[HSE] ordered In₀.₅Al₀.₅N (R-3m), (0001)-plane biaxial strain: +3.6%, cell clamped out of plane: calculated direct band gap = 2.717 eV; vs observed: In0.5Al0.5N (alloy, wurtzite, P63mc): optical gap 2.56 eV (film, sputtered on sapphire, degenerate n-type 10^20-10^21 cm-3, Burstein-Moss shifted)
[mBJ] PdTeO₃ (P2₁/m), (001)-plane biaxial strain: +1%: calculated direct band gap = 1.491 eV
[GW (G0W0 from r2SCAN)] wurtzite MgSe (P63mc), +2.4% biaxial strain in the (10-10) plane: calculated direct band gap = 4.291 eV; vs observed: unstrained MgSe (zincblende, F-43m): band gap 4.0 eV
[mBJ] ordered Mg₀.₂₅Cd₀.₂₅Zn₀.₅Se₀.₅S₀.₅ (C2), (001)-plane biaxial strain: -2.25%: calculated direct band gap = 3.116 eV
[DD-RSH-CAM] GaAl3N4 (R-3m): calculated direct band gap = 6.225 eV; vs observed: Al0.75Ga0.25N (alloy, wurtzite, P63mc): band gap 5.25 eV (film, 300 K, deep-UV photoluminescence)
[HSE] lithium gallium sulfide (P-4m2): calculated direct band gap = 3.428 eV; vs observed: LiGaS2 (Pna21): band gap 4.15 eV
[r²SCAN] AuAlO₂ (Pna2₁): calculated direct band gap = 1.231 eV
[GLLB-SC] BeZn₃S₂Se₂ (Cmm2), (001)-plane biaxial strain: +0.5%: calculated direct band gap = 3.558 eV
[r2SCAN+SOC] MgCu₂SiTe₃Se (Cm): calculated direct band gap = 0.940 eV
[HSE] CaIrO3-type magnesium metagermanate, ε_[010] = +2.25%, uniaxial: calculated direct band gap = 4.607 eV; vs observed: unstrained MgGeO3 (Pbca): optical gap 5.68 eV (polycrystal, 295 K, diffuse reflectance)
[HSE] ordered Mg₀.₅Zn₀.₅O (Cmmm): calculated direct band gap = 3.782 eV; vs observed: Mg0.5Zn0.5O (alloy, P63mc): band gap 4.5 eV (film)
[HSE] In3AlSbP3 (Pmm2), on the lattice of In3AlAsP3: calculated direct band gap = 1.413 eV
[HSE] wurtzite zinc(II) sulfide (P6₃mc), (10-10)-plane biaxial strain: +1%: calculated direct band gap = 3.174 eV; vs observed: unstrained ZnS (2H, P63mc): band gap 3.91 eV (2 K, gap at Gamma)
[r²SCAN] Ba₃Sr₄O₇ (Immm), ε_[001] = -1.2%, uniaxial: calculated direct band gap = 2.898 eV
[HSE] manganese aluminum germanide (Pnma), lattice fixed to that of MnAlSi: calculated direct band gap = 2.148 eV
[CAM-B3LYP+SOC] diantimony pentoxide (Fdd2), (001)-plane biaxial strain: -2%: calculated direct band gap = 6.047 eV
[SCAN] NaZn2GaO4 (I-42m), +2% biaxial strain in the (110) plane, other dimensions held: calculated direct band gap = 1.941 eV
[PBE0] ordered Mg₀.₂₅Hg₀.₅Zn₀.₂₅Te (R3m): calculated direct band gap = 1.345 eV
[HSE] ordered ZnSe₀.₆Te₀.₄ (C2/m), lattice fixed to that of Sn₅Se₃Te₂: calculated direct band gap = 1.316 eV
[LDA] Cd₃In₂GaP₃Se₃ (Cm), (010)-plane biaxial strain: +0.8%: calculated direct band gap = 0.251 eV
[r2SCAN0] wurtzite CdSe (P63mc), +0.5% biaxial strain in the (10-10) plane: calculated direct band gap = 2.449 eV; vs observed: unstrained CdSe (P63mc): band gap 1.7 eV (bulk)
[HSEsol] ordered Rb₁.₅K₀.₅S (P-4m2): calculated direct band gap = 2.897 eV
[GGA-PBEsol] nitrate of potash (R3m), (10-10)-plane biaxial strain: +0.5%: calculated direct band gap = 2.966 eV
[PBE0] LiTaF6 (Fm-3m): calculated direct band gap = 9.158 eV
[sX-LDA] wurtzite InAs (P63mc), -3% biaxial strain in the (0001) plane: calculated direct band gap = 0.155 eV; vs observed: InAs (wurtzite, P63mc): band gap 0.44 eV (nanostructure, 300 K, polarized photocurrent spectroscopy)
[PBE0] ordered In₀.₅Ga₀.₂₅Al₀.₂₅N (I-4): calculated direct band gap = 2.755 eV
[HSE] Rb2Na2MgZn3As4 (Fmm2), at 3 GPa: calculated direct band gap = 1.203 eV
[vdW-DF] monoclinic indium digermanate, (001)-plane biaxial strain: +0.5%: calculated direct band gap = 1.235 eV; vs observed: unstrained In2Ge2O7 (C2/m): band gap 4.43 eV
[WC] titania (C2/m), lattice fixed to that of HfO₂: calculated direct band gap = 2.171 eV; vs observed: unstrained TiO2 (anatase, I41/amd): smallest direct gap 3.5 eV
[QSGW] perovskite potassium tantalum oxide, ε_[001] = +2.4%, uniaxial: calculated direct band gap = 5.234 eV; vs observed: unstrained KTaO3 (Pm-3m): smallest direct gap 4.15 eV (295 K, spectroscopic ellipsometry)
[r²SCAN] Na₂YBiTe₄ (P2/m), (100)-plane biaxial strain: +2%: calculated direct band gap = 1.746 eV
[HISS+SOC] BiSb₃STe₅ (Pm), ε_[001] = +1.2%, uniaxial (remark: doubtful: the gap is so narrow that the bands may be crossed or inverted): calculated direct band gap = 0.138 eV